Computed values

Compound & Space group & System & Theory & Remark & Result & expt. \\
\hline
Cr2 V1 & Fd-3m & lattice fixed to that of NbCr2 & DFT (r2SCAN) & - & DOS within ~0.2 eV of EF 1.210 states/eV per atom; spin polarisation in the vicinity of the Fermi level 32.00 %; largest on-site spin moment 0.395 Bohr magnetons & - \\
Mg1 Sn3 & Pm-3m & - & hybrid DFT (HSE06) & doubtful & DOS within ~0.2 eV of EF 0.438 states/eV per atom; average Fermi velocity 9.555 10⁵ m/s & - \\
lanthanum dibromide & R3m & (0001) in-plane biaxial strain of +1.2% & HSE06+D3(BJ) & - & computed energy band gap 0.00 eV & - \\
delafossite PdCoO2 & R-3m & - & DFT-PBEsol & - & phonon-limited in-plane resistivity ρab at room temperature 2.961 uOhm cm; phonon-limited electrical resistivity ρc at room temperature 448.2 uOhm cm; electron-phonon interaction constant lambda 0.053; electronic mean free path at room temperature 48.20 nm & resistivity 3.05 μΩ cm (in the basal plane, 295 K, ion-beam-patterned bars), resistivity 1070 μΩ cm (single crystal, along c, 300 K) \\
Hg2 Mg2 Se3 Te1 & P-4m2 & (100) in-plane biaxial strain of -0.8% & DFT (LDA) & - & mean atomic volume 27.6 Å³ per atom & - \\
calcium peroxide & Immm & (100) in-plane biaxial strain of -2.25% & DFT-PBEsol & - & computed energy band gap 1.94 eV & - \\
Be2 C3 & Pnnm & - & DFT-PBEsol & - & θD from elastic constants 1129 K & - \\
Ca4ZnIn & P4/mmm & - & PET-MAD-S 1.6 (machine-learned potential) & - & ΔHf -0.28 eV atom⁻¹ & - \\
F1 O4 Sb2 Tl1 & C2/m & - & DFT (r2SCAN) & - & average electron effective mass 0.70 m_e & - \\
Ir2AsPO8 & Imm2 & - & DFT-PBEsol & - & DOS within ~0.4 eV of EF 0.370 states/eV per atom; spin polarisation in the vicinity of the Fermi level -9.93 %; largest on-site spin moment 0.206 Bohr magnetons & - \\
ilmenite-type nickel titanate & - & +4.5% strain along [1-100], no Poisson relaxation & hybrid DFT (HSE06) & not the ground state & largest on-site spin moment 1.751 Bohr magnetons; elastic strain energy 21.26 meV/atom; applied uniaxial stress (σ > 0 for tension) 14.51 GPa & unstrained NiTiO3 (R-3): ordered moment 2.3 μB (for Ni, neutron diffraction) \\
BiS2 & C2/m & - & rVV10 & - & softest optical mode frequency at q = 0 (negative if unstable) 23.43 1/cm & - \\
TaCr2 & Fd-3m & +1% uniaxial strain along [111] & rev-vdW-DF2 & - & DOS within ~0.2 eV of EF 1.034 states/eV per atom & - \\
cubic dicalcium stannide & - & +2% strain along [001], no Poisson relaxation & DD-RSH-CAM & - & computed minimum vertical band gap 1.094 eV & unstrained Ca2Sn (Pnma): band gap 0.9 eV (298 K, from conductivity slope or optical absorption edge, not stated which) \\
Co1 Nb2 Ni3 & R-3m & at 7.5 GPa & DFT (r2SCAN) & - & computed energy band gap 0.00 eV & - \\
Hf2 In1 N1 & P63/mmc & - & PET-MAD-S 1.6 (machine-learned potential) & without LO-TO splitting & highest phonon wavenumber at q = 0 (without LO–TO splitting) 525 1/cm & - \\
C2 Ge5 Si3 & R3m & - & DFT-PBEsol & - & ΔHf 0.45 eV atom⁻¹ & - \\
VCo2Zn & P4/mmm & +1.5% shear strain between [110] and [001] & DFT (r2SCAN) & - & DOS within ~0.2 eV of EF 1.056 states/eV per atom; average Fermi velocity 1.813 10⁵ m/s; elastic strain energy 0.722 meV/atom; stress in shear 1.355 GPa & - \\
MgCu2SiSe4 & Pmn21 & +6.75% shear strain between [010] and [100] & DFT-PBEsol & - & softest optical mode frequency at q = 0 (negative if unstable) 41.11 1/cm & - \\
Au1 Ca2 Pt3 & R-3m & - & PET-OMat-S (machine-learned potential) & - & mean atomic volume 19.7 Å³ per atom & - \\
Ru3IrGeSi3 & R3 & - & PET-OMat-S (machine-learned potential) & - & c44 59.52 GPa; ν_VRH 0.325; polycrystalline longitudinal elastic wave velocity vl 5.119 km/s; vt (polycrystal) 2.608 km/s; θD from elastic constants 363.0 K & - \\
Ir1 La1 P1 Si1 & P4/nmm & - & DFT-PBEsol & - & intrinsic resistivity at 300 K 35.9 uOhm cm & - \\
Cu1 La1 O2 & Pmma & - & MACE-MPA-0 (machine-learned potential) & - & isotropic shear modulus μ (Hill approximation) 21.77 GPa; isotropic Young's modulus in the Voigt–Reuss–Hill (VRH) scheme 58.37 GPa; ν_VRH 0.340; polycrystalline longitudinal elastic wave velocity vl 3.901 km/s; vt (polycrystal) 1.920 km/s; θD from elastic constants 252.2 K & - \\
Cs1 Rb1 S4 Sc2 & P-6m2 & - & MN12-SX & - & computed energy band gap 2.71 eV & - \\
LuAP & P21/m & - & DFT (LDA) & - & mean atomic volume 12.6 Å³ per atom & - \\
antiperovskite Lu3AlC & - & - & hybrid DFT (HSE06) & - & computed energy band gap 0.00 eV & - \\
Cs1 H1 Sn1 & Ama2 & [010]–[100] shear strain: +2.25% & GW (G0W0 from r2SCAN) & - & computed minimum vertical band gap 1.560 eV & - \\
Al1 Ga3 O10 Sr4 & Fmm2 & - & DFT-PBEsol & - & θD from elastic constants 445.2 K & - \\
Ga2 In2 P1 Sb3 & Cm & - & r2SCAN+D3(BJ) & - & average electron effective mass 0.03 m_e & - \\
Al1 As5 Ga2 In2 & I-4m2 & - & DFT (r2SCAN) & - & vt (polycrystal) 2.725 km/s; θD from elastic constants 308.6 K & - \\
Be4 Cs1 P3 & P4/mmm & at 16 GPa & hybrid DFT (HSE06) & - & computed minimum vertical band gap 1.056 eV & - \\
As3 B4 P1 & Cm & - & DFT-PBEsol & - & ΔHf -0.11 eV atom⁻¹ & - \\